HSE06 gives SmInO3 in Pnma (remark: 4f levels left out) a calculated VBM–CBM gap of 4.27 eV. In the lab, it shows a band gap of 4.12 eV (orthorhombic perovskite, ceramic, diffuse reflectance spectroscopy).

r2SCAN predicts that TiSb (titanium monoantimonide) in P213 has a calculated VBM–CBM gap of 0.00 eV.

HSE06 gives Co2SiO4 (dicobalt silicate) in Fd-3m a calculated VBM–CBM gap of 3.71 eV.

DD-RSH-CAM with spin-orbit coupling gives BaP3 in C2/m a calculated VBM–CBM gap of 1.24 eV.

HSE06 gives GeSeS in I212121 a calculated VBM–CBM gap of 2.88 eV.

r2SCAN predicts that LuPt2Si2 in I4/mmm has a calculated VBM–CBM gap of 0.00 eV.

r2SCAN gives Ni3IrGe2 in Pmc21 a calculated VBM–CBM gap of 0.00 eV.

HSE06 predicts that InAl7N8 in Cm has a calculated VBM–CBM gap of 4.56 eV.

G0W0 with spin-orbit coupling predicts that SnTeS in P21/c has a calculated VBM–CBM gap of 1.85 eV.

HSE06 predicts that AlSiCN in Pmn21 has a calculated VBM–CBM gap of 4.03 eV.

HSEsol predicts that Cu2O in Pn-3m has a calculated VBM–CBM gap of 2.05 eV. Measurements on it find a band gap of 2.17 eV (cuprite).

HSE06 predicts that Sr6YGa(BO3)6 in R-3 has a calculated VBM–CBM gap of 6.53 eV.